Calculated properties

intermetallic TiWFe3Be in P63mc; DFT (r2SCAN); ΔE_f: -0.08 eV/atom
ThC in P63/mmc; DFT (r2SCAN); ΔE_f: -0.34 eV/atom; vs measured: ThC (Fm-3m): formation enthalpy -123.8 kJ/mol, or -0.6418 eV/atom (298 K, standard enthalpy of formation)
Cu3Si (tricopper silicide) in I4/mmm, no spin; DFT (r2SCAN); ΔE_f: -0.04 eV/atom; vs measured: Cu3Si (phase not stated): formation enthalpy -13.6 kJ/mol
zirconium platinum silicide Zr4PtSi4 in C2/m; DFT (r2SCAN); ΔE_f: -1.05 eV/atom
zirconium titanium tungsten nitride ZrTi2WN6 in Pmm2; DFT (r2SCAN); ΔE_f: -1.07 eV/atom
CuGaGeP3 in P4/nmm; r2SCAN+rVV10; ΔE_f: 0.05 eV/atom
AlLaO6SrTi in F-43m; hybrid DFT (HSE06); ΔE_f: -3.34 eV/atom
palladium gallium oxide PdGa2O5 in Pnnm; DFT (r2SCAN); ΔE_f: -1.40 eV/atom
MgScCl4 in P-3m1; r2SCAN+rVV10; ΔE_f: -2.25 eV/atom
niobium germanide Nb7Ge in F4132; DFT (r2SCAN); ΔE_f: -0.20 eV/atom
copper gold germanide Cu2AuGe in Pmma; DFT (r2SCAN); ΔE_f: 0.01 eV/atom
magnesium tin sulfide MgSn24S53 in Cm; r2SCAN+rVV10; ΔE_f: -0.49 eV/atom
magnesium manganese selenide MgMn2Se3 in P63/mcm; DFT (r2SCAN); ΔE_f: -1.09 eV/atom
zirconium tungsten oxide ZrW2O7 in P21/c; r2SCAN+rVV10; ΔE_f: -2.68 eV/atom
titanium chromium oxide Ti17CrO3 in R3m; DFT (PBEsol); ΔE_f: -0.77 eV/atom
intermetallic CsRb2In6 in Imma; DFT (r2SCAN); ΔE_f: -0.22 eV/atom
B2 RuGa in Pm-3m; r2SCAN+rVV10; ΔE_f: -0.34 eV/atom; vs measured: formation enthalpy -70.8 kJ/mol (powder, high-temperature direct synthesis calorimetry)
calcium manganese titanium nitride CaMnTiN3 in Cm; DFT (r2SCAN); ΔE_f: -1.16 eV/atom
alpha-As2Te3 in C2/m; rev-vdW-DF2; ΔE_f: -0.01 eV/atom; vs measured: formation enthalpy -37.7 kJ/mol (monoclinic, 298.15 K)
intermetallic ZrBi2 in Pnnm, no spin; r2SCAN+rVV10; ΔE_f: -0.39 eV/atom
Na4Mn2Sc3RhO10 in P-3m1; DFT (r2SCAN); ΔE_f: -2.52 eV/atom
CuMnSBr in Pmn21; r2SCAN+U+rVV10; ΔE_f: -0.72 eV/atom
RbTlFeCrVO5(PO4) in C2/m; r2SCAN+U; ΔE_f: -2.20 eV/atom
molybdenum gold phosphide MoAu5P4 in P21/m; r2SCAN+rVV10; ΔE_f: -0.15 eV/atom
Al3Cu2Ni8Ta2Zn5 in R3m; DFT (PBEsol); ΔE_f: -0.34 eV/atom
N3O3YZr3 in I213; DFT (r2SCAN); ΔE_f: -2.72 eV/atom
CsInCl3 in Fm-3m; HSEsol; ΔE_f: -1.59 eV/atom
sodium mercury arsenide NaHgAs in P21/m; r2SCAN+rVV10; ΔE_f: -0.30 eV/atom
K2Ag4Te2Se in C2/m; r2SCAN+rVV10; ΔE_f: -0.56 eV/atom
copper cadmium oxide CuCdO2 in I41/amd; r2SCAN+U; ΔE_f: -1.00 eV/atom
thorium cadmium arsenide Th3CdAs2 in Cmcm; r2SCAN+rVV10; ΔE_f: -1.04 eV/atom
La3Au5Si2 in P21/m; DFT (r2SCAN); ΔE_f: -0.83 eV/atom